crystal & symmetry & system & method & remark & result & experiment \\
\hline
monoclinic Al$_6$P$_3$As$_2$Sb & Cm & - & DFT (r2SCAN) & - & hole effective mass (harmonic mean over directions) 0.305 m0 & - \\
L10 PdZn & P4/mmm & +1% uniaxial strain along [100] & DFT (PBE) & - & cell volume per atom 14 Å³/atom & unstrained PdZn (P4/mmm): volume 14.06 Å³/atom (diffraction) \\
cubic RbKRhF$_6$ & F$\bar{4}$3m & [001] axis strained uniaxially by +0.75% & DFT (PBEsol) & - & total magnetic moment per atom 0.1 μB/atom & - \\
CoNiBr$_4$ & - & freestanding sheet, in-plane strain: +0.75%, biaxial & DFT (PBE) & - & total magnetic moment per atom 0.8 μB/atom & - \\
monoclinic WNbCN & Pm & - & r2SCAN+rVV10 & doubtful: it includes the strain energy of another functional's geometry & formation energy from the elements -0.4 eV atom⁻¹ & - \\
orthorhombic TiTaGe$_2$Si$_2$ & F222 & - & DFT (PBE) & - & cell volume per atom 15 Å³/atom & - \\
rhombohedral CdHgZn$_3$S$_5$ & R3m & biaxial ε$_∥$ = +1.6%, (0001) plane & DFT (r2SCAN) & - & hole effective mass (harmonic mean over directions) 0.419 m0; energy difference ΔE with respect to the unstrained lattice 3.891 meV per atom; average in-plane stress (tensile positive) 1.832 GPa & - \\
tetragonal Fe$_4$Pt$_5$Ni$_7$ & P$\bar{4}$m2 & under +3% shear between [100] and [001] & MACE-MPA-0 (machine-learned potential) & - & energy difference ΔE with respect to the unstrained lattice 4.350 meV per atom; shear stress τ 3.614 GPa & - \\
trigonal Hg$_2$SeTe & P3m1 & - & Stillinger-Weber (force field) & - & cell volume per atom 31 Å³/atom & - \\
tetragonal AgLaTa$_2$O$_7$ & P4/mmm & - & DFT (PBEsol) & - & density 7.500 g/cm^3; mean nearest-neighbour (NN) spacing 2.097 angstrom; lattice parameter a 3.820 angstrom; c 10.94 angstrom; mean distance between the silver site and the 8 closest atoms 3.019 angstrom & - \\
tetragonal CsScCl$_4$ & P4$_2$/nmc & biaxial ε$_∥$ = +1%, (001) plane & PET-MAD-S 1.6 (machine-learned potential) & - & cell volume per atom 39 Å³/atom & - \\
Cs3BiSbI9 & P3m1 & on the lattice of Cs3BiSbBr9 & DFT (PBE) & - & mean nearest-neighbour (NN) spacing 3.183 angstrom; average distance from the I site to its first coordination shell 2.982 angstrom & - \\